- AgIn2BiI6 (R3): DFT-PBEsol volume 39.5 A^3/atom
- MgAl2O4 spinel, uniaxial strain ∥ [110]: +1%: DFT-r2SCAN volume 9.5 A^3/atom; vs observed: unstrained MgAl2O4 (Fd-3m): volume 9.42 Å³/atom (diffraction)
- YPSe4 (P-1), under 0.5 GPa pressure: HSE06+D3 volume 26.8 A^3/atom
- Cs2MoOF5 (I4mm): WC volume 20.0 A^3/atom
- Ti2W (I4/mmm), (001) plane strained biaxially by -1.5%: DFT-HSE06 volume 16.5 A^3/atom
- Zn2Ga2O5 (R3m): MACE-MPA-0+D3(BJ) (machine-learned potential) volume 11.2 A^3/atom
- GaAlAsSb (Pmm2), at 4.5 GPa: PBEsol+D3 volume 24.2 A^3/atom
- Fr2LaInI6 (Fm-3m): DFT-r2SCAN volume 54.2 A^3/atom
- Zr2N2Te (P6_3/mmc): DFT-PBEsol volume 16.3 A^3/atom
- IrCu (R-3m): DFT-HSE06 volume 13.2 A^3/atom
- Pt2CuAs (Fm-3m): DFT-PBEsol volume 14.5 A^3/atom
- Zn2SSe (R3m), +2% biaxial strain in the (0001) plane: DFT-r2SCAN volume 21.7 A^3/atom